According to HSE06, a neutral vacant Ni site (VNi) (site 3 of 3) in Ni7Mo in P-6m2, no. 187 (24-atom supercell) has a near-Fermi-level density of states (DOS, window half-width ≈ 0.4 eV) of 0.687 states/eV per atom.

At the PBEsol level, HfZn2GeO6 in R3, no. 146 shows an average electron effective mass of 0.31 m_0.

At the MS-PBEl level, Mg2Pd5Ag4Au in Cm shows a near-Fermi-level density of states (DOS, window half-width ≈ 0.4 eV) of 0.358 states/eV per atom.

At the MS0 level, a film with its surfaces parallel to the (001) planes of Zn2Rh4Sr3 (slab thickness of about 8 Å, indexed in the ordered cell, Rh atoms nearest the surface replaced with Pt) (remark: doubtful) shows a near-Fermi-level density of states (DOS, window half-width ≈ 0.2 eV) of 0.652 states/eV per atom.

At the M06-2X level, In7GaAl2P6As4 in C2 shows a calculated band gap of 3.77 eV.

At the SevenNet-0 (machine-learned potential) level, V3B4 in C2/m, no. 12 shows a volume per atom of 8.5 Å^3/atom. Experimentally, V3B4 (Immm) has a volume of 8.62 Å³/atom (295 K, diffraction).

According to PBEsol+DMFT, a film with its surfaces parallel to the (010) planes of PdMnTe4 (~8 Å thick ({11-20} of the parent hexagonal lattice)) has a calculated band gap of 0.00 eV.

At the r2SCAN level, a (110) slab of Al3Co2Ti in P4/mmm, no. 123 (t_film = 9.9 Å) shows a ⟨dNN⟩ of 2.466 angstrom, a slab thickness between the outermost nuclei of 8.149 angstrom and a shortest nearest-neighbor distance of 2.369 angstrom.

At the LDA level, a (110) slab of C54 TiSi2 (t_film = 4.1 Å) (remark: doubtful) shows a work function φ of 4.05 eV. Measurements on TiSi2 (Fddd) find a work function of 4.1 eV.

At the PBEsol level, a (110) slab of RuNb4Ta5 in P4/mmm, no. 123 (t_film = 9.1 Å) shows a work function φ of 4.63 eV.

At the r2SCAN level, a neutral Na vacancy (site 2 of 3) in Na3WO3F3 in R3 (30-atom cell) shows a cell spin magnetic moment of 1 μB and a largest local magnetic moment (spin contribution) of 0.177 μB.

According to MGGAC, a 2D form of PbI2 in P3m1, no. 156 (number of layers: 4) has an electron affinity χ of 3.52 eV.

At the M05 level, Sb at the Te position (SbTe) in Al2Cu2S3Te in C2, no. 5 (1/4 substitution) shows a cell spin magnetic moment of 1 μB.

At the SCAN level, neutral Al on the Y site (AlY) in AlY3O in Pm-3m, no. 221 (40-atom supercell) shows a near-Fermi-level density of states (DOS, window half-width ≈ 0.4 eV) of 0.567 states/eV per atom.

According to PET-OMAD-S (machine-learned potential), AlSr2Te4 in P21/m, no. 11 has a compression modulus of 31 GPa.

At the PBEsol level, CuLiRbAs in P21/m, no. 11 shows a formation energy of -0.38 eV per atom.